Calculated properties

DFT-r2SCAN run on Zr6N5 (C2/m) finished: density = 7.06 g/cm³, energy above competing phases = 0 meV/atom, cohesive energy = 7.08 eV/atom, states at Fermi level = 0.38 per eV per atom
DFT-r2SCAN run on (0001) VTi₂HfO₆ surface (R3) finished: surface energy = 1.20 J/m2
DFT-r2SCAN run on ZnCu₂O₄ (Fd3̄m) finished: bulk modulus = 185 GPa
DFT-r2SCAN run on TiCuSi (Pnma), (210) surface finished: surface energy = 1.78 J/m2
G0W0 with spin-orbit coupling run on rosiaite (lead metaantimonate) finished: computed band gap = 3.88 eV [experiment: optical gap 3.54 eV (taking the edge as indirect, at an unstated temperature, by diffuse reflectance, on a powder)]
DFT-HSE06 run on spinel trisilicon tetranitride finished: formation energy = -1.05 eV/atom [experiment: formation enthalpy -1.149 eV/atom (powder, oxide melt drop solution calorimetry)]
DFT-r2SCAN run on InRh (P4/mmm) finished: density = 10.99 g/cm³, cohesive energy = 4.44 eV/atom, states at Fermi level = 0.331 per eV per atom
DFT-HSE06 run on TiSiO₂F₄ (Cmme) finished: computed least direct gap = 3.97 eV, density = 1.97 g/cm³, energy above competing phases = 78 meV/atom